First-principles data

Experimentally, unstrained TiC (face centered cubic, Fm-3m) has a Poisson's ratio of 0.19.
Task: estimate the GGA-PBE result for TiC [Fm-3m] (on the lattice of HfC).
Answer: elastic stiffness coefficient c44 130.7 GPa, ν_H 0.130, polycrystalline longitudinal sound velocity 7.254 km/s, polycrystalline shear wave velocity 4.729 km/s and θ_D from the mean sound velocity 663.4 K

Q: What does r2SCAN meta-GGA give for RuCoNi2Ge4 [Pm]?
A: The mean atomic volume is 13.6 Å^3/atom.

Task: estimate the Buckingham (force field) result for titania [P3121] ([0001] axis strained uniaxially by +1.5%).
Answer: strain energy 0.351 meV atom⁻¹ and σ (uniaxial, tension positive) 0.351 GPa

Task: estimate the DFT-LDA result for TiMoS4 [P-6m2] (-1.5% biaxial strain parallel to (0001)) (remark: doubtful).
Answer: DOS within ~0.2 eV of E_F 0.190 states/eV per atom

Task: estimate the PET-OMat-S+D3(BJ) (machine-learned potential) result for GaBNP [P-6m2] (-0.5% biaxial strain parallel to (0001)) (remark: without LO-TO splitting).
Answer: highest phonon wavenumber at q = 0 (without LO–TO splitting) 990 cm⁻¹

Q: What does DFT-LDA give for Pb2ZrSnO6 [Amm2] (-3% biaxial strain parallel to (100), zero out-of-plane strain) (remark: doubtful)?
A: The m_h* (harmonic average over directions) is 0.606 m₀.

Q: What does r2SCAN meta-GGA give for diopside (CaMgSi2O6) [C2/c] (+2% biaxial strain in the (001) plane)?
A: The m_h* (harmonic average over directions) is 1.899 m₀.

Q: What does SCAN give for half-Heusler MgAuSn?
A: The formation enthalpy is -0.66 eV/atom.

As measured, SrMnBi2 (I4/mmm) has an ordered moment of 3.75 μB (for Mn, at 10 K, by neutron diffraction, on a single crystal).
Q: What does PW91 give for SrMnBi2 [I-4m2] ([110] axis strained uniaxially by +2.25%)?
A: The maximum atom-resolved spin moment is 3.820 Bohr magnetons.

Task: estimate the SevenNet-0 (machine-learned potential) result for Cu2FeSn [Amm2].
Answer: incompressibility 120 GPa

Q: What does GGA-PBEsol give for LiAgF2 [C2/m]?
A: The density is 5.413 g/cm³, the average nearest-neighbor distance is 2.017 Å, the a is 5.114 Å, the b-axis lattice constant is 2.951 Å, the unit cell dimension c is 6.428 Å and the angle β between the conventional lattice vectors a and c is 104.9 degrees.

Q: What does revPBE give for Fe2AsSb [Amm2]?
A: The DOS within ~0.4 eV of E_F is 0.937 states/eV per atom, the near-E_F spin polarization is -40.98 % and the maximum atom-resolved spin moment is 1.421 Bohr magnetons.

Task: estimate the GGA-PBE result for W2CSi [R-3m] (same cell size and shape as Ta2CSi).
Answer: DOS within ~0.2 eV of E_F 0.703 states/eV per atom and Fermi-surface average of v_F 3.880 10⁵ m/s

Q: What does PET-OMat-S (machine-learned potential) give for a sheet of HfSSe (+1.6% biaxial strain in its plane)?
A: The strain energy is 5.608 meV atom⁻¹ and the average in-plane stress (tensile positive) is 1.352 N/m.

Task: estimate the HSE06@PBE result for WMo3S4Te4 [Pm] (-1.5% biaxial strain in the (001) plane).
Answer: calculated minimum direct band gap 1.407 eV

In experiments on Sc2Si2O7 (C2/m), the volume is 11.47 Å³/atom (diffraction).
Task: estimate the MACE-MPA-0 (machine-learned potential) result for thortveitite (scandium disilicate) [C2/m].
Answer: mean atomic volume 11.9 Å^3/atom

Task: estimate the revPBE result for C15 RbBi2 (+2% biaxial strain parallel to (001)).
Answer: strain energy 2.269 meV atom⁻¹ and average in-plane stress (tensile positive) 0.539 GPa

Task: estimate the GGA-PBEsol result for a two-dimensional (2D) nanosheet of Ge2SSe.
Answer: valence band maximum below the vacuum level 4.43 eV

Task: estimate the PBE0@PBE result for Mg4Se3S [Pm-3m] (under +2.4% shear between [001] and [110]).
Answer: calculated minimum direct band gap 3.327 eV

Q: What does GGA-PBE give for BiAs6 [C2/m]?
A: The DOS within ~0.2 eV of E_F is 0.459 states/eV per atom.

Task: estimate the GGA-PBEsol result for GaAl2 [P-3m1] (+2.4% biaxial strain parallel to (0001)).
Answer: DOS within ~0.2 eV of E_F 0.379 states/eV per atom and Fermi-surface average of v_F 13.99 10⁵ m/s

Q: What does revPBE give for KLaSn2O6 [P4/mmm]?
A: The calculated energy band gap is 1.29 eV.

Task: estimate the GGA-PBEsol result for a two-dimensional (2D) nanosheet of ZrSn2S6.
Answer: formation enthalpy -0.77 eV/atom

Q: What does rev-vdW-DF2 give for MgCu3O4 [Amm2]?
A: The DOS within ~0.2 eV of E_F is 0.950 states/eV per atom, the near-E_F spin polarization is -14.26 % and the maximum atom-resolved spin moment is 0.242 Bohr magnetons.